Computed values

Task: estimate the r2SCAN+D3(BJ)-ATM result for Ag$_{2}$TeI$_{4}$ in I4/m, tetragonal.
Answer: average volume per atom 35.7 Å^3/atom

Task: estimate the PET-OMAD-S (machine-learned potential) result for NbTiSi$_{4}$ in C2/m, monoclinic.
Answer: B$_{0}$ 146 GPa

Task: estimate the r²SCAN result for LaTaO4 in Cmc21 (-1.2% biaxial strain in the (010) plane).
Answer: calculated E$_{g}$ 3.96 eV

Task: estimate the PBEsol result for IrNi in Pmmn.
Answer: B$_{0}$ 306 GPa

Task: estimate the r²SCAN result for D022 VPd3 in I4/mmm (+2% biaxial strain in the (001) plane, other dimensions held).
Answer: DOS within ~0.2 eV of E$_{F}$ 0.929 states/eV per atom, mean magnitude of the group velocity on the Fermi surface 3.096 10⁵ m/s, spin polarization near E$_{F}$ 35.91 %, largest atomic spin magnetic moment 1.850 μB, strain energy 11.84 meV atom⁻¹ and direction-averaged in-plane stress σ$_{ip}$ (positive for tension) 6.055 GPa

Q: What does PBEsol give for CdCuOS in P4/nmm, tetragonal ((100) biaxial strain, ε$_{∥}$ = +1.5%, ε$_{⊥}$ = 0)?
A: The DOS within ~0.2 eV of E$_{F}$ is 0.301 states/eV per atom, the strain energy is 3.309 meV atom⁻¹ and the direction-averaged in-plane stress σ$_{ip}$ (positive for tension) is 2.143 GPa.

Q: What does r²SCAN give for Y6AlGaN2 in Fm-3m (+2.25% shear strain between [110] and [001])?
A: The DOS within ~0.2 eV of E$_{F}$ is 0.384 states/eV per atom, the strain energy is 2.321 meV atom⁻¹ and the stress in shear is 1.533 GPa.

Task: estimate the rMS-RPBEl result for PdNi$_{2}$AgIn$_{2}$ in Cmmm, orthorhombic.
Answer: formation enthalpy -0.05 eV atom⁻¹

Task: estimate the PBEsol result for barium orthostannate in P2$_{1}$/m, monoclinic (remark: doubtful).
Answer: reciprocal of the direction-averaged inverse hole effective mass 1.983 m₀

Task: estimate the r²SCAN result for BaMgInSn$_{2}$ in I$\bar{4}$m2, tetragonal (remark: without LO-TO splitting).
Answer: highest Γ-point phonon frequency 198 cm^-1

Task: estimate the HSE06 result for Zn$_{4}$Pd$_{2}$GaAl in P$\bar{6}$m2, hexagonal (remark: doubtful: it includes the strain energy of another functional's geometry).
Answer: formation enthalpy -0.47 eV atom⁻¹

Q: What does HSE06 give for ZrPtZn in Cmcm, orthorhombic?
A: The B$_{0}$ is 160 GPa.

Task: estimate the r²SCAN result for BaMgAl in I4/mmm (-2% uniaxial strain along [110]).
Answer: length of lattice vector a 4.825 Å, cell parameter along the c axis 16.38 Å, ρ$_{calc}$ 3.288 g/cm³, average distance from each atom to its closest neighbor 3.119 Å, shortest bond length from Ba to its first coordination sphere 3.605 Å and distance from Ba to its farthest first-shell neighbor 4.271 Å

Experimentally, unstrained Sb2Te3 (rhombohedral layered tetradymite type, R-3m) has a highest zone-centre phonon of 165.3 cm⁻¹ (single crystal, 300 K, Raman spectroscopy).
Q: What does MACE-MPA-0+D3(BJ) (machine-learned potential) give for rhombohedral antimony telluride in R$\bar{3}$m, rhombohedral (strained +2.4% in shear between [1$\bar{1}$00] and [11$\bar{2}$0]) (remark: without LO-TO splitting)?
A: The highest Γ-point phonon frequency is 174 cm^-1.

Q: What does HSE06 give for ZnHg$_{2}$Cu$_{3}$ in P$\bar{3}$m1, trigonal?
A: The B$_{0}$ is 101 GPa.

Q: What does r²SCAN give for Mo$_{2}$SiC in Imm2, orthorhombic?
A: The softest optical mode frequency at q = 0 (negative if unstable) is 161.2 cm^-1.

Q: What does PBEsol give for ScAuTe$_{2}$ in R$\bar{3}$m, rhombohedral?
A: The average volume per atom is 31.4 Å^3/atom.

Task: estimate the PET-OMat-S (machine-learned potential) result for AuBiS$_{2}$ in R$\bar{3}$m, rhombohedral (ε$_{biax}$ = +0.75% in the (0001) plane) (remark: without LO-TO splitting).
Answer: highest Γ-point phonon frequency 372 cm^-1

Q: What does HSE06 give for ZnRh$_{2}$NiC in P4/mmm, tetragonal?
A: The B$_{0}$ is 235 GPa.

Task: estimate the PBEsol result for InCrO2 in R-3m (+1.5% biaxial strain in the (11-20) plane).
Answer: average volume per atom 12.9 Å^3/atom

Task: estimate the WC+SOC result for CaRu$_{2}$Sb$_{2}$ in I4/mmm, tetragonal.
Answer: DOS within ~0.2 eV of E$_{F}$ 0.364 states/eV per atom

Q: What does PBEsol give for zirconium germanate in Pmn2$_{1}$, orthorhombic?
A: The reciprocal of the direction-averaged inverse hole effective mass is 1.771 m₀, the Hill-averaged shear modulus G$_{H}$ is 105.6 GPa, the modulus of elasticity (Hill average) is 272.5 GPa, the Voigt-Reuss-Hill Poisson ratio ν$_{VRH}$ is 0.290 and the speed of sound (longitudinal, polycrystalline) is 7.920 km/s.

Task: estimate the SevenNet-0 (machine-learned potential) result for PbSnTe$_{2}$ in R3m, rhombohedral.
Answer: average volume per atom 34.7 Å^3/atom

Q: What does OFR2 give for L10 VPt?
A: The formation enthalpy is -0.59 eV atom⁻¹.

Task: estimate the LDA result for MgZn$_{2}$SeTe$_{2}$ in I$\bar{4}$m2, tetragonal.
Answer: average volume per atom 27.4 Å^3/atom

Q: What does rVV10 give for NbBSe in R$\bar{3}$m, rhombohedral (uniaxially strained by +1.5% along [1$\bar{1}$00])?
A: The softest optical mode frequency at q = 0 (negative if unstable) is 96.30 cm^-1.

Task: estimate the r2SCAN+D3(BJ)-ATM+SOC result for ZnAg in R-3m.
Answer: DOS within ~0.2 eV of E$_{F}$ 0.265 states/eV per atom and mean magnitude of the group velocity on the Fermi surface 12.63 10⁵ m/s

Q: What does PBEsol give for Hf$_{2}$Ti$_{2}$CN$_{3}$ in Pmmm, orthorhombic?
A: The B$_{0}$ is 281 GPa.

Q: What does PET-OMat-S (machine-learned potential) give for B20-type manganese monogermanide (remark: without LO-TO splitting)?
A: The highest Γ-point phonon frequency is 290 cm^-1.

Task: estimate the PBEsol result for Sr2AsBr in C2/m.
Answer: highest zone-center phonon frequency of the computed cell 167.2 cm^-1

Q: What does HSE06 give for L21 Cu2ZnAl in Fm-3m?
A: The DOS within ~0.2 eV of E$_{F}$ is 0.147 states/eV per atom.

Task: estimate the r²SCAN result for ScAgZnAl in F-43m (+3% biaxial strain in the (001) plane, other dimensions held) (remark: without LO-TO splitting).
Answer: highest Γ-point phonon frequency 224 cm^-1